At the r2SCAN level, SnS2 (tin disulfide) (No. 227) shows a bulk modulus of 46 GPa. Measurements on SnS2 (berndtite, P-3m1) find a bulk modulus of 29 GPa (single crystal, isothermal, linear P-V fit to 5 GPa, static compression). At the PET-OMat-S (machine-learned potential) level, SnReO5 (No. 107) (at 1.5 GPa) shows an atomic volume of 17.8 Å^3/atom. At the PBE level, delta-MoN (P63mc) (-3.6% biaxial strain in the (0001) plane, other dimensions held) shows an electronic density of states near the Fermi level (within about 0.4 eV) of 0.426 states/eV per atom, an E(ε) − E(0) of 66.62 meV/atom and a half-trace of the in-plane stress tensor (compression negative) of -31.20 GPa. According to PBE, baddeleyite-type titanium dioxide (No. 14) has a theoretical energy band gap of 2.27 eV. In the lab, TiO2 (anatase, I41/amd) shows a band gap of 3.23 eV. At the PBE+U level, CdMnTe2 (No. 8) shows a largest on-site spin moment of 4.516 μB. According to PET-MAD-S 1.6 (machine-learned potential), LiAg3H4F8 (R-3m) (at 1.5 GPa) has an atomic volume of 12.0 Å^3/atom. At the LDA level, a sheet of Cd3ZnCl8 shows an IP of 7.90 eV. At the vdW-DF level, 1T-platinum ditelluride (remark: doubtful: it relaxed to a cell whose proportions differ from the given one's by over 8%) shows an atomic volume of 28.8 Å^3/atom. As measured, it has a volume of 24.43 Å³/atom (diffraction). According to PBEsol, NbMo2Se4 (No. 12) has a length of lattice vector a of 13.74 angstrom, a cell parameter along the b axis of 3.239 angstrom, a unit-cell parameter c of 6.273 angstrom, a ρ of 7.804 g cm⁻³, a mean distance to the closest neighbouring atom of 2.540 angstrom and an angle β between the conventional lattice vectors a and c of 113.7 °. According to PBE, Cu2ScGaO4 (No. 164) has a conduction-band effective mass of 0.48 m_0. According to PBEsol, Sr3SiS (No. 156) has an atomic volume of 33.2 Å^3/atom. At the PBE level, ordered Sn0.25Si0.75O2 (No. 5) (at 10 GPa) shows a conduction-band effective mass of 0.55 m_0. At the PW91 level, a 2D slab of SnBiSbTe4 (in-plane strain: +1.5%, biaxial) shows an electron affinity χ of 4.65 eV. At the PBE level, Sr2Cu3InO7 (No. 47) (+2% strain applied along the [001] axis) shows an electronic density of states near the Fermi level (within about 0.4 eV) of 0.253 states/eV per atom, an E(ε) − E(0) of 1.974 meV/atom and a uniaxial tensile stress (negative in compression) of 2.495 GPa. At the PBEsol level, WFeCu2Sb2 (P4mm) (+3% uniaxial strain along [110]) shows a net magnetic moment μ of 0.00 μB/atom. According to BLYP, Pb6CdSe7 (R-3m) (on the lattice of Pb6ZnSe7) has a theoretical direct gap Eg,dir of 0.504 eV.